CoNiPt₂Si₄ in Pm, #6 (lattice parameters set to Pt₂PdNiSi₄ values) was studied in LDA, where its density of states N(E) averaged over approximately EF ± 0.2 eV equals 0.312 states/eV per atom. ordered Ga₂S₁.₅Te₁.₅ in Immm, #71 was studied in MACE-MPA-0 (machine-learned potential) (remark: doubtful: it relaxed to a cell whose proportions differ from the given one's by over 8%), where its V/N equals 23.3 Å³/atom. Within PBE, CsCl-type lithium auride in Pm3̄m, #221 is found to have a density of states N(E) averaged over approximately EF ± 0.2 eV of 0.239 states/eV per atom. Within rSCAN, InLi₅N₂Te in P4/mmm, #123 is found to have a mh* (harmonic average over directions) of 0.687 m₀. Within MACE-MPA-0 (machine-learned potential), AlO₇Si₂Y in C2, #5 (remark: without LO-TO splitting) is found to have an ω_max(Γ) of 950 cm-1. LuO₃Y in P3m1, #156 was studied in PBEsol (remark: without LO-TO splitting), where its ω_max(Γ) equals 524 cm-1. CuO₂Pb in P4/nmm, #129 (-1.6% (001) biaxial strain) was studied in LDA, where its V/N equals 14.3 Å³/atom. Within HSEsol, a nanosheet of S₄SnTi (+4.8% in-plane biaxial strain) is found to have an ionization potential (IP) of 7.17 eV. Within PBE+D3(BJ), tungsten disulfide in P6₃/mmc, #194 (+1.6% biaxial strain in (0001), no Poisson relaxation) is found to have an average distance from each atom to its closest neighbor of 2.419 Å, a minimum first-shell distance around S of 2.419 Å and a distance from sulfur to the furthest atom in its first coordination sphere of 2.419 Å. Within PBEsol, elpasolite CLYC in Fm3̄m, #225 (+1% uniaxial deformation along [110]) (remark: without LO-TO splitting) is found to have an ω_max(Γ) of 280 cm-1. CaZnNI in R3m was studied in SevenNet-0 (machine-learned potential), where its lowest ω_opt(Γ) (< 0 if imaginary) equals 63.24 cm-1. Within LDA, AgCa in Cmcm, #63 (+1% (001) biaxial strain) is found to have a V/N of 25.1 Å³/atom. Measurements on unstrained AgCa (Cmcm) find a volume of 27.22 Å³/atom (diffraction). ClMg₂P in R3m, #160 (+2.4% (0001) biaxial strain) was studied in PBE, where its εzz (z normal to the (0001) plane) equals -2.639 %. A nanosheet of MoSSe (+2.4% uniaxial strain along the shortest lattice vector) was studied in PBE, where its lowest ω_opt(Γ) (< 0 if imaginary) equals 197.2 cm-1. Br₂CsIPb in Amm2, #38 was studied in PBEsol, where its calculated bandgap energy equals 1.50 eV. Within PBE, YSc3InN5 in Cm is found to have a calculated Eg^dir of 1.303 eV. Within MACE-MPA-0 (machine-learned potential), PbTiO3 in Amm2 (-2% biaxial strain in the (001) plane) is found to have a V/N of 12.8 Å³/atom. As measured, unstrained PbTiO3 (P4mm) has a volume of 12.63 Å³/atom (diffraction). Within SevenNet-l3i5 (machine-learned potential), ordered In₁.₅Al₀.₅O₃ in R3, #146 (-2.4% [0001] uniaxial strain, lateral dimensions fixed) is found to have a strain energy per atom of 4.966 meV per atom and a uniaxial normal stress (compression negative) of -5.597 GPa. Within HSE06@PBE, 1T-tin diselenide is found to have a calculated Eg^dir of 1.463 eV. As measured, it has a smallest direct gap of 1.62 eV (CdI2 type, single crystal, 300 K, forbidden direct transitions, optical absorption edge). A nanosheet of ordered InTe₀.₅Se₀.₅ (uniaxially strained in-plane by +2%, normal to a shortest lattice vector, remaining dimensions unchanged) was studied in PBEsol (remark: without LO-TO splitting), where its ω_max(Γ) equals 209 cm-1. hexagonal gadolinium oxide (-3% uniaxial deformation along [11̄00]) was studied in r²SCAN (remark: without LO-TO splitting), where its ω_max(Γ) equals 488 cm-1. Experiment gives unstrained Gd2O3 (Ia-3) a highest zone-centre phonon of 569 cm⁻¹ (powder, Raman). Within PET-MAD-S 1.6 (machine-learned potential), β-germanium nitride is found to have a V/N of 12.3 Å³/atom. ClMn₂P in R3̄m, #166 was studied in r²SCAN, where its highest spin magnetic moment among all atomic sites equals 4.052 Bohr magnetons. L12 Rh₃V was studied in MACE-MPA-0 (machine-learned potential), where its V/N equals 13.9 Å³/atom. When it is measured, the volume is 13.55 Å³/atom (diffraction). Within HSE06@PBE, ordered W₀.₅Mo₀.₅O₃ in P4mm, #99 (-2.4% biaxial strain in (001), no Poisson relaxation) is found to have a calculated Eg^dir of 1.820 eV. Within PBEsol+SOC, ordered Ba₀.₅Sr₀.₅TiO₃ in R3m, #160 (+2% (0001) biaxial strain) is found to have a V/N of 12.6 Å³/atom. TaHg3 in Pm-3m was studied in SevenNet-0 (machine-learned potential), where its V/N equals 20.8 Å³/atom. Within LDA, GaAlN2 in R-3m is found to have a GH of 189.6 GPa, a polycrystalline Young's modulus (Hill) of 456.4 GPa, an elastic stiffness c11 of 567.8 GPa, an elastic stiffness c12 of 123.8 GPa and an elastic stiffness c13 of 76.97 GPa. Within PBEsol, O₆SnSr₂Zr in Amm2, #38 (remark: doubtful: it includes the strain energy of another functional's geometry) is found to have an E_form of -2.82 eV per atom. HfNbO₆Sr₂ in P4/mmm, #123 was studied in SCAN (remark: doubtful: it includes the strain energy of another functional's geometry), where its E_form equals -3.43 eV per atom. Within rigid-ion Morse (force field), ordered Ge₀.₅Si₀.₅O₂ in P321, #150 is found to have a V/N of 18.2 Å³/atom. ilmenite-type sodium bismuthate was studied in MACE-MPA-0 (machine-learned potential), where its V/N equals 15.0 Å³/atom. Measurements on NaBiO3 (R-3) find a volume of 14.30 Å³/atom (diffraction).